DFT results

formula	space group	method	result	expt.
ZrSiS	P4/nmm	r²SCAN	phonon-limited resistivity at room temperature along the most conductive direction (r2SCAN) 13.64 μΩ·cm; r2SCAN electrical resistivity anisotropy ratio (max/min) 7.48; phonon contribution to the resistivity at 77 K (Ziman formula, r2SCAN meta-GGA) 1.41 μΩ·cm; r2SCAN relative temperature coefficient of the electron-phonon resistivity, d(ln ρ)/dT, at room temperature 0.418 % per K; Drude momentum relaxation time at room temperature calculated with r²SCAN 40.0 fs; ħω_p (r²SCAN) 2.52 eV	plasma energy = 1.08 eV (along c, 295 K, polarised reflectivity)
SnNiDy	Pnma	r²SCAN	phonon-limited resistivity at room temperature along the most conductive direction (r2SCAN) 26.66 μΩ·cm	-
Sc4SiPS2	I4/mmm	r²SCAN	phonon-limited resistivity at room temperature along the most conductive direction (r2SCAN) 17.33 μΩ·cm; r2SCAN electrical resistivity anisotropy ratio (max/min) 1.15; phonon contribution to the resistivity at 77 K (Ziman formula, r2SCAN meta-GGA) 1.69 μΩ·cm; r2SCAN relative temperature coefficient of the electron-phonon resistivity, d(ln ρ)/dT, at room temperature 0.402 % per K; Drude momentum relaxation time at room temperature calculated with r²SCAN 17.9 fs; ħω_p (r²SCAN) 3.80 eV	-
In3GeTe4	R-3m	r²SCAN	phonon-limited resistivity at room temperature along the most conductive direction (r2SCAN) 81.63 μΩ·cm; r2SCAN electrical resistivity anisotropy ratio (max/min) 1.08; phonon contribution to the resistivity at 77 K (Ziman formula, r2SCAN meta-GGA) 19.48 μΩ·cm; r2SCAN relative temperature coefficient of the electron-phonon resistivity, d(ln ρ)/dT, at room temperature 0.339 % per K; Drude momentum relaxation time at room temperature calculated with r²SCAN 3.2 fs; ħω_p (r²SCAN) 4.20 eV	-
Pt2IrLaSi	P4mm	r²SCAN	phonon-limited resistivity at room temperature along the most conductive direction (r2SCAN) 10.60 μΩ·cm; r2SCAN electrical resistivity anisotropy ratio (max/min) 1.46; phonon contribution to the resistivity at 77 K (Ziman formula, r2SCAN meta-GGA) 2.45 μΩ·cm; r2SCAN relative temperature coefficient of the electron-phonon resistivity, d(ln ρ)/dT, at room temperature 0.360 % per K; electron mean free time in the Drude model at room temperature 34.2 fs; ħω_p (r²SCAN) 3.27 eV	-
Ge4Te5	P-3m1	r²SCAN	phonon-limited resistivity at room temperature along the most conductive direction (r2SCAN) 60.10 μΩ·cm; r2SCAN electrical resistivity anisotropy ratio (max/min) 8.34; phonon contribution to the resistivity at 77 K (Ziman formula, r2SCAN meta-GGA) 18.54 μΩ·cm; r2SCAN relative temperature coefficient of the electron-phonon resistivity, d(ln ρ)/dT, at room temperature 0.342 % per K; Drude momentum relaxation time at room temperature calculated with r²SCAN 7.0 fs; ħω_p (r²SCAN) 2.87 eV	-
Al4Be16Rh3Ru	R3m	r²SCAN	phonon-limited resistivity at room temperature along the most conductive direction (r2SCAN) 19.46 μΩ·cm; r2SCAN electrical resistivity anisotropy ratio (max/min) 1.12; phonon contribution to the resistivity at 77 K (Ziman formula, r2SCAN meta-GGA) 0.92 μΩ·cm; phonon-limited (1/ρ)(dρ/dT) at room temperature 0.530 % per K; Drude momentum relaxation time at room temperature calculated with r²SCAN 34.2 fs; ħω_p (r²SCAN) 2.66 eV	-
Pd5ScAs	P4/mmm	r²SCAN	phonon-limited resistivity at room temperature along the most conductive direction (r2SCAN) 12.18 μΩ·cm; r2SCAN electrical resistivity anisotropy ratio (max/min) 1.79; phonon contribution to the resistivity at 77 K (Ziman formula, r2SCAN meta-GGA) 2.90 μΩ·cm; r2SCAN relative temperature coefficient of the electron-phonon resistivity, d(ln ρ)/dT, at room temperature 0.358 % per K; Drude momentum relaxation time at room temperature calculated with r²SCAN 30.0 fs; ħω_p (r²SCAN) 3.08 eV	-